Calculated properties

2H-TaS2 in P63/mmc / PET-OMAD-S (machine-learned potential) (remark: doubtful: it includes the strain energy of another functional's geometry) / E_f: -1.13 eV per atom; vs measured: formation enthalpy = -354 kJ/mol (powder, Kubaschewski's thermochemical tables)
CoFe in R-3m, (10-10) facet, thickness t = 5.0 Å / DFT-PBE (remark: doubtful: it includes the strain energy of another functional's geometry) / surface energy: 2.77 J m-2
MoVS4 in P-6m2 / DFT-PBE / D(E) averaged from about 0.4 eV below to about 0.4 eV above E_F: 0.316 states/eV per atom / spin polarization near E_F: -16.59 % / maximum local spin moment: 0.574 μB
SnSSe, neutral S antisite on the Sn site (next to 2 S and 4 Se) in a sheet, 36-atom simulation cell / DFT-PBE / z_max − z_min of the atomic positions: 3.248 Å / mean radial shift ⟨Δr⟩ of the defect's first neighbours (negative if inward): -0.117 Å / maximum host-atom displacement: 0.129 Å
K2PtS2 in Immm, (010) facet, thickness t = 13.7 Å / LAK / calculated band gap E_g: 0.98 eV
disodium triselenide in Cmc21, (110) facet, thickness t = 17.3 Å / PET-MAD-S 1.6 (machine-learned potential) / surface energy: 0.18 J m-2
Tl4GeSnF12 in P-3m1, neutral native Tl interstitial, 36 atoms per supercell, pure elements as reference / DFT-r2SCAN / E_f: 2.31 eV
B19 MgCd, (110) facet, thickness t = 6.9 Å / DFT-PBEsol / WF: 3.92 eV
Y2ScAl3N6 in Pmmm / DFT-PBE / electron band mass: 0.13 mₑ
Sn2GeSeTe2 in P3m1, (11-20) surface, 8.7 Å film / DFT-PBE / surface energy: 0.19 J m-2
GaAlNAs in Pmm2 / r2SCAN+D4 / D(E) averaged from about 0.4 eV below to about 0.4 eV above E_F: 0.085 states/eV per atom
MgZnO2 in P-4m2, Ag-on-Mg substitution, 1 of 8 replaced / DFT-PBEsol / unit-cell edge length a: 3.290 Å / cell parameter along the c axis: 4.441 Å / average distance from the dopant site to its 4 nearest neighbors: 2.185 Å / atomic volume change ΔΩ/Ω_0: 1.492 %